Calculated properties

PET-MAD-S 1.6 (machine-learned potential) run on Br6 K2 S1 [Fm-3m] finished: G_H = 7.33 GPa, Young's modulus E in the Hill approximation = 18.99 GPa, elastic stiffness coefficient c11 = 21.23 GPa, elastic stiffness coefficient c12 = 12.57 GPa, elastic stiffness coefficient c44 = 10.43 GPa, Poisson's ratio (Hill) = 0.295
Stillinger-Weber (force field) run on ordered Cd0.5Hg0.5Se0.25S0.75 [C2] finished: G_H = 30.01 GPa, Young's modulus E in the Hill approximation = 77.41 GPa, frequency of the highest optical mode at Γ in the computed cell = 361.4 1/cm, mixing energy relative to CdHgSe2 and CdHgS2 in the I-42d structure = 2.628 meV/atom, Poisson's ratio (Hill) = 0.290, aggregate compressional wave velocity V_P = 3.957 km s⁻¹
PET-MAD-S 1.6 (machine-learned potential) run on C1 Ge3 Si2 Sn1 Ta1 [Cm] finished: G_H = 31.73 GPa, Young's modulus E in the Hill approximation = 83.85 GPa, Poisson's ratio (Hill) = 0.321, aggregate compressional wave velocity V_P = 4.549 km s⁻¹, speed of sound (shear waves, polycrystal) = 2.334 km s⁻¹, Debye temperature derived from elastic moduli = 282.7 K
PET-OMAD-S (machine-learned potential) run on Ba2 Mg2 Sb4 Sr1 [C2/m] finished: G_H = 20.99 GPa, Young's modulus E in the Hill approximation = 51.92 GPa, Poisson's ratio (Hill) = 0.237, aggregate compressional wave velocity V_P = 3.470 km s⁻¹, speed of sound (shear waves, polycrystal) = 2.038 km s⁻¹, Debye temperature derived from elastic moduli = 210.1 K
SevenNet-0 (machine-learned potential) run on Al1 Nb1 Ni2 [P4/mmm] finished: G_H = 49.41 GPa, Young's modulus E in the Hill approximation = 136.4 GPa, elastic stiffness coefficient c11 = 228.0 GPa, elastic stiffness coefficient c12 = 157.8 GPa, elastic stiffness coefficient c13 = 172.5 GPa, elastic stiffness coefficient c33 = 252.6 GPa
DFT (PBEsol) run on antiperovskite Rb3AuO [Pm-3m] finished: G_H = 10.07 GPa, Young's modulus E in the Hill approximation = 25.42 GPa, elastic stiffness coefficient c11 = 38.92 GPa, elastic stiffness coefficient c12 = 7.30 GPa, elastic stiffness coefficient c44 = 7.38 GPa, Poisson's ratio (Hill) = 0.263
PET-OMAD-S (machine-learned potential) run on ordered Ta0.5Nb0.5W0.5Mo0.5 [F-43m] finished: G_H = 57.34 GPa, Young's modulus E in the Hill approximation = 158.1 GPa, elastic stiffness coefficient c11 = 310.4 GPa, elastic stiffness coefficient c12 = 169.8 GPa, elastic stiffness coefficient c44 = 50.04 GPa, Poisson's ratio (Hill) = 0.378; vs experiment: Ta0.5Nb0.5W0.5Mo0.5 (alloy, Im-3m): Young's modulus 220 GPa (296 K, static compression test)
HSE06 hybrid DFT run on Au1 Ba1 [R-3m] finished: G_H = 6.97 GPa, Young's modulus E in the Hill approximation = 18.64 GPa, elastic stiffness coefficient c11 = 46.78 GPa, elastic stiffness coefficient c12 = 28.01 GPa, elastic stiffness coefficient c13 = 7.45 GPa, elastic stiffness coefficient c33 = 19.38 GPa
PET-OMat-S (machine-learned potential) run on Ti4Co2Al3Ga3 [I4/mmm] finished: G_H = 73.13 GPa, Young's modulus E in the Hill approximation = 183.9 GPa, frequency of the highest optical mode at Γ in the computed cell = 339.0 1/cm, mixing energy relative to Ti2CoAl3 and Ti2CoGa3 in the P4/mmm structure = -1.744 meV/atom, Poisson's ratio (Hill) = 0.258, aggregate compressional wave velocity V_P = 6.275 km s⁻¹
DFT (PBEsol) run on Br1 Fr1 I2 Na2 [Cm] finished: G_H = 7.05 GPa, Young's modulus E in the Hill approximation = 18.20 GPa, Poisson's ratio (Hill) = 0.290, aggregate compressional wave velocity V_P = 2.316 km s⁻¹, speed of sound (shear waves, polycrystal) = 1.259 km s⁻¹
PET-MAD-S 1.6 (machine-learned potential) run on B1 In3 P4 [R3m] finished: G_H = 29.83 GPa, Young's modulus E in the Hill approximation = 79.17 GPa, elastic stiffness coefficient c11 = 105.6 GPa, elastic stiffness coefficient c12 = 62.64 GPa, elastic stiffness coefficient c13 = 45.74 GPa, elastic stiffness coefficient c33 = 175.4 GPa
DFT (PBEsol) run on ordered In1.5Al0.5AsBi [P3m1] finished: G_H = 16.70 GPa, Young's modulus E in the Hill approximation = 44.54 GPa, elastic stiffness coefficient c11 = 65.42 GPa, elastic stiffness coefficient c12 = 33.99 GPa, elastic stiffness coefficient c13 = 29.84 GPa, elastic stiffness coefficient c33 = 85.10 GPa
PET-MAD-S 1.6 (machine-learned potential) run on Al5 As7 In2 [R3m] finished: G_H = 34.63 GPa, Young's modulus E in the Hill approximation = 88.05 GPa, elastic stiffness coefficient c11 = 116.0 GPa, elastic stiffness coefficient c12 = 41.23 GPa, elastic stiffness coefficient c13 = 33.41 GPa, elastic stiffness coefficient c33 = 129.1 GPa
PET-OMAD-S (machine-learned potential) run on Au1 In1 Zn1 [F-43m] finished: G_H = 10.37 GPa, Young's modulus E in the Hill approximation = 29.83 GPa, elastic stiffness coefficient c11 = 91.34 GPa, elastic stiffness coefficient c12 = 75.90 GPa, elastic stiffness coefficient c44 = 12.63 GPa, Poisson's ratio (Hill) = 0.439
PET-OMat-S (machine-learned potential) run on Mg2PtPd [P4/mmm] finished: G_H = 51.95 GPa, Young's modulus E in the Hill approximation = 134.4 GPa, elastic stiffness coefficient c11 = 180.8 GPa, elastic stiffness coefficient c12 = 59.97 GPa, elastic stiffness coefficient c13 = 89.91 GPa, elastic stiffness coefficient c33 = 136.8 GPa
DFT (PBEsol) run on Cd1 In1 P1 Te1 [R3m] finished: G_H = 20.47 GPa, Young's modulus E in the Hill approximation = 54.21 GPa, elastic stiffness coefficient c11 = 81.63 GPa, elastic stiffness coefficient c12 = 35.55 GPa, elastic stiffness coefficient c13 = 33.03 GPa, elastic stiffness coefficient c33 = 96.33 GPa